When SrSnSe2 [R-3m, rhombohedral] is calculated with DFT (PBEsol), the CBM effective mass is 0.20 m₀.
We ran DFT (PBEsol) on FePdPt2 [P4/mmm, tetragonal] (uniaxial strain ε = +0.75% along [110]) (remark: doubtful) and found that its mean Fermi velocity ⟨vF⟩ is 2.819 10⁵ m/s and its spin polarisation near the Fermi level is -43.82 %.
We ran DFT (r2SCAN) on MoCu [Pmmn, orthorhombic] (keeping the TaCu lattice) and found that its near-Fermi-level density of states (DOS, window half-width ≈ 0.2 eV) is 0.752 states/eV per atom, its mean Fermi velocity ⟨vF⟩ is 3.668 10⁵ m/s, its unscreened plasma energy averaged over polarisation directions is 4.884 eV and its direction-averaged ρλ is 9.566 10⁻¹⁶ Ω m².
When GaAl3N4 [Amm2, orthorhombic] (biaxial ε∥ = -1.5%, (001) plane) is calculated with HSEsol, the theoretical direct band gap is 4.464 eV. In the lab, Al0.75Ga0.25N (alloy, wurtzite, P63mc) shows a band gap of 5.25 eV (film, 300 K, deep-UV photoluminescence).
When NaAlSnS4 [I-4] is calculated with HISS, the wavenumber of the lowest-lying optical phonon at the Brillouin zone centre (negative if imaginary) is 91.12 1/cm.
When In7AlSb8 [R3m, rhombohedral] is calculated with MS1, the theoretical energy gap is 0.00 eV.
We ran hybrid DFT (HSE06) on PdAu2Zn2 [R-3m] (-1.5% biaxial strain in the (0001) plane) and found that its near-Fermi-level density of states (DOS, window half-width ≈ 0.2 eV) is 0.167 states/eV per atom, its strain energy is 5.258 meV per atom and its mean biaxial stress (tension positive) is -3.545 GPa.
When gallium niobate [I-4, tetragonal] (uniaxial ε_[110] = +2%, ε⊥ = 0) is calculated with WC (remark: doubtful: the cell's symmetry or starting geometry may have kept it from a lower structure), the theoretical direct band gap is 5.367 eV.
We ran PET-OMAD-S (machine-learned potential) on ZrPdSi [P-6m2, hexagonal] and found that its G_VRH is 67.96 GPa, its E_Hill is 177.1 GPa, its single-crystal elastic constant C11 is 279.1 GPa, its single-crystal elastic constant C12 is 134.7 GPa, its single-crystal elastic constant C13 is 110.2 GPa and its single-crystal elastic constant C33 is 156.7 GPa.
When CdHgSn2Se2 [Pm] is calculated with DFT (LDA) (remark: doubtful: it includes the strain energy of another functional's geometry), the E_mix (ref. HgSnSe and CdSnSe, both P3m1) is 1.360 meV per atom.
When BaCrNiAs2 [I-4m2] (at 12 GPa) is calculated with DFT (r2SCAN), the length of lattice vector a is 3.835 Å, the cell length c is 12.51 Å, the mass density is 7.180 g/cm3, the average nearest-neighbor distance is 2.530 Å, the minimum first-shell distance around Ni is 2.353 Å and the maximum distance from Ni to its first-shell neighbors is 2.353 Å.
When InAl2NP2 [Imm2, orthorhombic] is calculated with hybrid DFT (HSE06), the theoretical energy gap is 1.77 eV.